[HSE06 hybrid DFT] zinc-blende AlP (F-43m), (110) surface, 7.7 Å film: theoretical minimum direct band gap = 2.552 eV; vs expt.: bulk AlP (F-43m): smallest direct gap = 3.6 eV (298 K, at zone centre)
[GGA-PBE] wurtzite aluminum arsenide (P6₃mc): theoretical minimum direct band gap = 1.683 eV; vs expt.: AlAs (zincblende, F-43m): smallest direct gap = 3.03 eV (300 K, excitonic gap, high impurity content, photoluminescence)
[HSE06@PBE] (11-20)-oriented trigonal SnGe₂SeTe₂ surface (P3m1), 6.3 Å thin film: theoretical minimum direct band gap = 1.344 eV
[HSE06 hybrid DFT] gallium antimonide (GaSb), (11-20) slab, ≈8 Å thick, Sb → P substitution at the outermost Sb sites: theoretical minimum direct band gap = 2.089 eV
[PBE0@PBE] (010)-oriented orthorhombic SnSiO₄ surface (Cmmm), 9.7 Å thin film: theoretical minimum direct band gap = 3.987 eV
[GGA-PBE] HfZrO4 (I-4m2), (100) surface, 6.0 Å film: theoretical minimum direct band gap = 3.942 eV
[revPBE+D3(BJ)] strontium fluoride (SrF₂), (111) slab, ≈10 Å thick, F → Cl substitution at the outermost F sites: theoretical minimum direct band gap = 5.535 eV
[HSE06 hybrid DFT] (11-20)-oriented rhombohedral NaScSTe surface (R3m), 6.0 Å thin film: theoretical minimum direct band gap = 1.909 eV
[r2SCAN meta-GGA] (010)-oriented orthorhombic SiSn surface (Imm2), d_slab = 3.7 Å, hydrogen termination: theoretical minimum direct band gap = 1.898 eV
[PBE+D3(BJ)] monoclinic In₃TeSeS (Cm): theoretical minimum direct band gap = 0.393 eV
[GGA-PBEsol] (11-20)-oriented rhombohedral CdZnTe₂ surface (R3m), 6.8 Å thin film: theoretical minimum direct band gap = 1.598 eV
[GGA-PBE] (001)-oriented alpha-sodium metavanadate surface, 5.5 Å thin film: theoretical minimum direct band gap = 3.274 eV; vs expt.: bulk NaVO3 (C2/c): band gap = 3.1 eV (powder, 295 K, diffuse reflectance)
[GGA-PBEsol] rhombohedral ScInN₂ (R-3m): theoretical minimum direct band gap = 1.484 eV
[HSE06@PBE] (010)-oriented orthorhombic GaAl₂P₃ surface (Imm2), 11.6 Å thin film: theoretical minimum direct band gap = 2.518 eV
[HSE06@PBE] (010)-oriented M'-yttrium tantalate surface, 11.1 Å thin film: theoretical minimum direct band gap = 6.199 eV; vs expt.: bulk YTaO4 (C2/c): optical gap = 5.0 eV (single crystal, absorption edge from Tauc plots of polarized transmittance)
[rVV10] MoSSe (P-3m1), sheet, 1 layer: theoretical minimum direct band gap = 1.680 eV